DFT results

[DFT-PBEsol] LaIrAl, (010)-oriented slab, about 8 Å thick (on the ordered crystal's own axes), with In for the outermost Al: vacuum work function = 3.48 eV
[DFT-r2SCAN] orthorhombic Mn2Co3Si [Cmmm], (010) facet, 6.0 Å film: theoretical band gap Eg = 0.00 eV
[DFT-PBEsol] fluorite-type BaF2, (110) facet, 6.5 Å film: valence band maximum below the vacuum level = 6.24 eV
[DFT-r2SCAN] monoclinic MgCd2Zn3Te6 [Pm], point defect P_{Te} (site 3 of 6), 1 in 12: cell length a = 7.626 Å, cell length b = 4.407 Å, c = 10.95 Å, mean distance between the dopant and its 4 nearest neighbours = 2.400 Å, per-atom volume change ΔV/V0 = -2.946 %
[DFT-PBEsol] beta-cristobalite SiO2 [I-42d], point defect Cr_{Si}, 1 in 16: net spin magnetisation per cell = 2 Bohr magnetons, highest spin magnetic moment among all atomic sites = 1.542 Bohr magnetons
[SCAN+rVV10] Nb2TiC3 [C2/m], (010) surface, 14.0 Å film: DOS within ~0.2 eV of EF = 0.343 states/eV per atom
[v2-sregTM] WV3Se8 [Cm]: DOS within ~0.4 eV of EF = 0.414 states/eV per atom, spin polarization P close to the Fermi level = 3.32 %, highest spin magnetic moment among all atomic sites = 0.911 Bohr magnetons
[DFT-PBEsol] monoclinic Ba2MgO3 [C2/c], (001) facet, 6.2 Å film: electron affinity = 1.65 eV
[DFT-PBEsol] Cu2AlInO4 [P2/m]: theoretical band gap Eg = 1.07 eV
[DFT (LDA)] monoclinic ordered InP0.6Sb0.4 [C2], (100) facet, 9.7 Å film: valence band maximum below the vacuum level = 4.40 eV
[WC] cubic ordered BaTe0.25Se0.75 [Im-3m]: directionally averaged hole effective mass (harmonic mean) = 0.296 mₑ
[DFT-r2SCAN] monoclinic CaPt3P [Pm], point defect Pt_{Ca}^×, 30-atom cell, from the pure elements: energy of formation = 3.57 eV
[DFT-PBEsol] CaYPd8B2 [P-31m], neutral Pd vacancy (12-fold site), 36-atom cell: DOS within ~0.4 eV of EF = 0.315 states/eV per atom
[DFT-PBEsol] monoclinic ordered Ga0.25Al0.75P0.5Sb0.5 [Cm], (010) facet, 8.2 Å film: electron affinity = 4.28 eV
[DFT-HSE06] cubic Mn2IrAl [F-43m], (110) facet, 6.2 Å film: DOS within ~0.2 eV of EF = 0.431 states/eV per atom, spin polarization P close to the Fermi level = -22.80 %, highest spin magnetic moment among all atomic sites = 4.336 Bohr magnetons
[SevenNet-l3i5 (machine-learned potential)] orthorhombic Pd8Ga2Ge [Immm], point defect Ga_{Pd}^× (next to 2 Ga, 2 Ge and 8 Pd), 33-atom cell, from the pure elements: energy of formation = -0.43 eV
[HSE12s] monoclinic ScNbO4 [C2/m], (110) facet, 11.1 Å film: theoretical band gap Eg = 5.34 eV [measured: bulk ScNbO4 (monoclinic wolframite-type, P2/c): band gap 4.8 eV (powder, UV-vis diffuse reflectance)]
[DFT-HSE06] monoclinic TiCu2Al [P2/m], point defect V_{Cu}^× (next to 4 Al, 6 Cu and 2 Ti), 36-atom cell, from the pure elements (remark: doubtful: it includes the strain energy of another functional's geometry): energy of formation = 0.60 eV
[PET-MAD-S 1.6 (machine-learned potential)] orthorhombic Sc3RuGa2AlZn2 [Amm2]: aggregate shear-wave velocity VS = 2.869 km/s, Debye characteristic temperature from elastic data = 367.7 K
[r2SCAN+rVV10] NiPt3O8 [P-3m1] (remark: doubtful): me* = 1.89 mₑ
[r2SCAN+rVV10] orthorhombic La5CoAu2 [Pbam]: V/N = 28.5 A^3/atom
[AM05] Sc2Zn2Al [P4/mbm], (100) surface, 6.7 Å film: vacuum work function = 2.57 eV
[PBEsol+DMFT] orthorhombic PdHgRh2O6 [Cmmm]: largest long-lived d-shell local moment in the paramagnetic state = 0.283 Bohr magnetons, largest instantaneous d-shell magnetic moment = 1.322 Bohr magnetons
[DFT-HSE06] orthorhombic ordered KNa1.5Li0.5NiO2 [C222]: V/N = 15.6 A^3/atom
[DFT-PBEsol] orthorhombic GaTaO4 [Pna21], (010) facet, 13.9 Å film: electron affinity = 4.84 eV
[DFT-PBEsol] Ag5Cu4 [Fmmm], (010) surface, 4.0 Å film: DOS within ~0.2 eV of EF = 0.345 states/eV per atom
[MS-B86bl] LaNi3Zn2, (110)-oriented slab, about 12 Å thick (on the ordered crystal's own axes), with Pt for the outermost Ni: vacuum work function = 3.80 eV
[MS1] tetragonal YAu2Ga2 [P4/nmm], (100) facet, 10.6 Å film (remark: doubtful: it includes the strain energy of another functional's geometry): surface formation energy = 1.21 J/m²
[DFT-r2SCAN] anti-ThCr2Si2-type La2BiO2, point defect Ga_{Bi}, 1 in 5: DOS within ~0.4 eV of EF = 0.295 states/eV per atom
[DFT-r2SCAN] AgTlGeF6 [F-43m]: cell length a = 8.476 Å
[DFT-HSE06] trigonal PdNi [P3m1] (remark: doubtful: the run may have ended in a false, metastable or unconverged electronic or spin state): net magnetization = 0.62 μB/atom
[DFT-PBEsol] monoclinic Sr5CaO6 [C2/m], (010) facet, 16.1 Å film: surface formation energy = 1.20 J/m²